DFT results

compound; space group; case; functional; remark; result; experiment
intermetallic Hf₂CoIn; P4/mmm, no. 123; spin-unpolarized; HISS; -; calculated band gap 0.0 eV; -
lead cadmium tin telluride (Pb₂CdSnTe₄); Imma, no. 74; ordered, space group Imma, 46% unlike pairs; r2SCAN; -; "density 7.394 g/cm³; mean distance to the nearest neighbour 3.145 Å; lattice constant a 9.013 Å; lattice constant b 9.032 Å; lattice constant c 12.76 Å"; -
titanium disulfide; Pa3̄, no. 205; -; PET-OMat-S (machine-learned potential); doubtful: it includes the strain energy of another functional's geometry; energy relative to the C2/m structure 159.9 meV/atom; -
intermetallic NiAuSn; I4/mmm, no. 139; -; OFR2; -; density of states within about 0.2 eV of the Fermi level 0.671 states/eV per atom; -
lithium lanthanum iron oxide (LiLa₂FeO₆); R3̄, no. 148; +1.5% [0001] uniaxial strain, lateral dimensions fixed; HSE06; not the ground state; "hole mass (harmonic mean over directions) 1.680 m_e; largest spin moment on one atom 2.729 μB; energy relative to the unstrained cell 2.009 meV/atom; uniaxial stress, positive in tension 3.774 GPa"; -
ordered Sc₀.₂₅In₀.₂₅Al₀.₅N; P3m1, no. 156; -; PBEsol; -; volume 13 Å³ per atom; -
strontium zirconium selenide; Pnma, no. 62; +0.5% [001] uniaxial strain; r2SCAN; -; "lattice constant a 9.007 Å; lattice constant b 3.989 Å; lattice constant c 14.65 Å; density 5.248 g/cm³; mean distance to the nearest neighbour 2.760 Å; shortest distance from Sr to its first shell of neighbours 3.195 Å"; -
ordered Zr₀.₅Ti₀.₅SeTe; P3̄m1, no. 164; -; OFR2; doubtful: it includes the strain energy of another functional's geometry; energy of formation -1.1 eV per atom; -
intermetallic Ni₃AuSn₂; P6₃/mmc, no. 194; (0001)-plane biaxial strain: +1.5%; MVS; -; density of states within about 0.4 eV of the Fermi level 0.524 states/eV per atom; -
intermetallic Fe₂Mn₃Pt₂Ni; Amm2, no. 38; -; PBEsol; -; net moment 1.5 μB per atom; -
indium monotelluride; Fm3̄m, no. 225; +1.2% [111] uniaxial strain; r2SCAN; -; "lattice constant a 6.240 Å; density 6.629 g/cm³; mean distance to the nearest neighbour 3.120 Å; shortest distance from In to its first shell of neighbours 3.120 Å; longest distance from In to its first shell of neighbours 3.120 Å; mean transverse strain -0.404 %"; "unstrained InTe (Fm-3m): a = 6.16 Å (diffraction); unstrained InTe (tetragonal, I4/mcm): density 6.29 g/cm³"
chalcopyrite MgSiAs2; I-42d; +2.25% shear strain between [100] and [001]; r2SCAN; -; "onset of strong absorption (10 per μm) 2.599 eV; reflectance at 589 nm 31.37 %; refractive index at 589 nm 3.546; extinction coefficient at 589 nm 0.012; refractive index at 193 nm 1.620; extinction coefficient at 193 nm 2.451"; -
Co3PtPdNi7; Fmmm; -; EAM (force field); -; lowest optical phonon at the zone centre (negative if imaginary) 74.22 cm⁻¹; -
intermetallic VCd₃; Pm3̄m, no. 221; -; BEEF-vdW; not the ground state; net moment 0.8 μB per atom; -
intermetallic NbMoRuCo; F4̄3m, no. 216; -; AM05; -; "density of states within about 0.2 eV of the Fermi level 1.593 states/eV per atom; mean Fermi velocity 1.922 10⁵ m/s; spin polarisation near the Fermi level -29.72 %; largest spin moment on one atom 0.547 μB"; -
LiAlSe2; Aem2; -; LDA; -; "onset of strong absorption (10 per μm) 3.440 eV; reflectance at 589 nm 20.58 %; refractive index at 589 nm 2.661; extinction coefficient at 589 nm 0.014; refractive index at 193 nm 2.185; extinction coefficient at 193 nm 1.963"; -
InAsF₆; R3̄, no. 148; -; AM05; -; calculated band gap 4.0 eV; -
ordered In₀.₃₇₅Al₀.₆₂₅Sb₀.₈₇₅As₀.₁₂₅; R3m, no. 160; -; r2SCAN; doubtful: the gap is so narrow that the bands may be crossed or inverted; calculated band gap 0.1 eV; -
TaMo3Se8; P-6m2; +0.8% biaxial strain in the (0001) plane; r2SCAN+rVV10; -; density of states within about 0.4 eV of the Fermi level 0.197 states/eV per atom; -
Pb2MgSnSe2S2; Pm; on the lattice of Pb2CdSnSe2S2; PBEsol; -; "mean distance to the nearest neighbour 2.831 Å; mean distance from the Mg site to its 6 nearest neighbours 2.785 Å"; -
vanadium molybdenum oxide (V₂MoO₆); P3̄1m, no. 162; (0001)-plane biaxial strain: +3.6%; r2SCAN; -; "lattice constant a 5.036 Å; lattice constant c 4.268 Å; density 5.204 g/cm³; mean distance to the nearest neighbour 1.983 Å; shortest distance from Mo to its first shell of neighbours 1.986 Å; longest distance from Mo to its first shell of neighbours 1.986 Å"; -
cesium rhodium nickel sulfide (Cs₂Rh₂NiS₄); Cmme, no. 67; (001)-plane biaxial strain: -1.6%; HSE06; -; "lattice constant a 9.800 Å; lattice constant b 14.97 Å; lattice constant c 6.179 Å; density 4.826 g/cm³; mean distance to the nearest neighbour 2.489 Å; shortest distance from Cs to its first shell of neighbours 3.334 Å"; -
sodium lanthanum bismuth selenide (Na₂LaBiSe₄); P2/m, no. 10; -; r2SCAN; -; energy of formation -1.4 eV per atom; -
intermetallic CrPt₅; Cmmm, no. 65; -; r2SCAN+rVV10; -; "density of states within about 0.2 eV of the Fermi level 1.219 states/eV per atom; spin polarisation near the Fermi level 37.73 %; largest spin moment on one atom 3.051 μB"; -